FeB4 (iron tetraboride) (No. 71) by MS-PBEl -> volume 7.3 Å^3/atom; vs lab value: FeB4 (Pnnm): volume = 7.28 Å³/atom (diffraction)
Si4GePd3 (R3) by PBEsol (remark: without LO-TO splitting) -> highest phonon wavenumber at q = 0 (without LO–TO splitting) 287 1/cm